{"compound": "cubic caesium lead chloride", "space_group": "Pm-3m, #221", "method": "an optimally tuned hybrid (PBE-based)", "tuned amount of Fock exchange in the short range [%]": 42.4, "Wannier function spread (tuning orbital) [Å²]": 1.67}
{"compound": "copper aluminium disulphide", "space_group": "P63mc, #186", "experiment": "CuAlS2 (I-42d): volume = 18.57 Å³/atom (diffraction)", "method": "r²SCAN", "V/N [Å^3/atom]": 16}
{"compound": "VS", "space_group": "I41md", "experiment": "VS (phase not stated): density = 4.89 g/cm³", "method": "GGA-PBE", "ρ [g/cm^3]": 5.21, "energy above the lowest-energy combination of other phases [meV atom⁻¹]": 88, "cohesion energy [eV/atom]": 5.11, "DOS(E_F) [per eV per atom]": 0.91}
{"compound": "Cs1 Fe2 K1 S4", "space_group": "P-1, #2", "method": "r²SCAN", "magnetic moment per atom [μB/atom]": 0.0}
{"compound": "Cu1 F6 Na1 Ni1", "space_group": "R3, #146", "method": "HSE", "magnetic moment per atom [μB/atom]": 0.0}
{"compound": "Cs2CrOF3", "space_group": "P21/m", "method": "r2SCAN+rVV10", "ΔH_f [eV/atom]": -2.8}
{"compound": "ferrous molybdate", "space_group": "P2/c, #13", "method": "r2SCAN+U", "calculated band gap [eV]": 0.7}
{"compound": "As3 Cs2 K1 Zn3", "space_group": "P63/mmc, #194", "method": "HSE", "calculated direct band gap [eV]": 1.17}